TiMoCN [R-3m], on the lattice of TiNbCN by DFT-HSE06 → calculated band gap Eg 0.00 eV
CaAl2O4 [P21/m], +1.2% uniaxial strain along [100] by DFT-HSE06 → calculated band gap Eg 6.87 eV
Hf2TiSi6 [C222] by DFT-HSE06 → calculated band gap Eg 0.00 eV
W5S6Se4 [Cm] by rev-vdW-DF2 → calculated band gap Eg 0.99 eV
AlB3N4 [P-43m], at 8 GPa by DD-RSH-CAM → calculated band gap Eg 5.85 eV
Sn3S2Se4 [P3m1], -0.5% uniaxial strain along [0001] by optB88-vdW → calculated band gap Eg 0.61 eV
WSeTe [Pm] by DD-RSH-CAM → calculated band gap Eg 1.44 eV
Ag2Ga2GeO6 [C2/m], at 6 GPa by DFT (LDA) → calculated band gap Eg 1.09 eV
MnO [Cmc21], -2% biaxial strain in the (001) plane by vdW-DF-cx (remark: doubtful: the gap is so narrow that the bands may be crossed or inverted) → calculated band gap Eg 0.08 eV [expt.: unstrained MnO (Fm-3m): band gap = 4.1 eV (powder, O K-edge x-ray emission and absorption)]
MgCd3S2TeSe [Cm] by DFT-HSE06 → calculated band gap Eg 1.98 eV
CdZn3STe3 [R3m] by DFT-PBEsol → calculated band gap Eg 0.82 eV
CoCuAl2 [Cmme], on the lattice of IrCuAl2 by DFT-HSE06 → calculated band gap Eg 0.00 eV
ThCr2Si2-type LaCo2P2, at 2 GPa by MN15-L → calculated band gap Eg 0.00 eV [expt.: LaCo2P2 (I4/mmm) at ambient pressure: band gap = 0 eV (a metal, no gap)]
ZnTe [P63mc] by DFT-r2SCAN → calculated band gap Eg 1.80 eV [expt.: ZnTe (F-43m): band gap = 2.28 eV (298 K)]
RbKLi2S2 [P4mm] by r²SCAN+D3(BJ) → calculated band gap Eg 3.50 eV
Pb4Mg2S3Se3 [C2/m] by DFT-PBEsol → calculated band gap Eg 0.52 eV